First-principles data

Q: What does r²SCAN give for Zn16Ge16AsN31 (P1, No. 1)?
A: The average volume per atom is 11.6 Å³ per atom.

Q: What does r2SCAN+rVV10 give for Sr2Ca5Zn2As2Se6 (P-3m1, No. 164)?
A: The average volume per atom is 25.2 Å³ per atom.

Task: estimate the r²SCAN result for Mn3Fe8Si5 (Pm-3m, No. 221).
Answer: average volume per atom 10.6 Å³ per atom

Task: estimate the r²SCAN result for Mg3BeGa5 (P-62m, No. 189).
Answer: average volume per atom 17.0 Å³ per atom

Task: estimate the r²SCAN result for K2Zn3H8 (Pc, No. 7).
Answer: average volume per atom 14.6 Å³ per atom

Task: estimate the r²SCAN result for RbCa3Nb4O13 (Pmc2_1, No. 26) (without spin polarization).
Answer: average volume per atom 13.8 Å³ per atom

Q: What does r²SCAN give for MgRhGa2 (Fm-3m, No. 225)?
A: The average volume per atom is 14.9 Å³ per atom.

Q: What does r2SCANh give for Ag15GaAl16Se24S8 (P1, No. 1) (without spin polarization)?
A: The average volume per atom is 23.8 Å³ per atom.

Q: What does r²SCAN give for Ac3Cu4Si4 (Pmmn)?
A: The average volume per atom is 21.0 Å³ per atom.

Q: What does r²SCAN give for Ir3Be2Si (P-3m1)?
A: The average volume per atom is 11.5 Å³ per atom.

Q: What does r2SCAN+rVV10 give for Nb3Mo3TlIn2B6 (Immm, No. 71)?
A: The average volume per atom is 14.1 Å³ per atom.

Q: What does r²SCAN give for Nb12InPbSi4C6 (P-6, No. 174)?
A: The average volume per atom is 14.7 Å³ per atom.

Q: What does r2SCAN+rVV10 give for π-GeS (P213)?
A: The average volume per atom is 21.4 Å³ per atom.
As measured, GeS (Pnma) has a volume of 20.54 Å³/atom (diffraction).

Task: estimate the r²SCAN result for RhSnF7 (Imma).
Answer: average volume per atom 15.0 Å³ per atom

Task: estimate the GGA-PBEsol result for RbAgTe (P2_13, No. 198).
Answer: average volume per atom 34.7 Å³ per atom

Task: estimate the r2SCAN+rVV10 result for Sc6AsSe5 (C2/m).
Answer: average volume per atom 20.2 Å³ per atom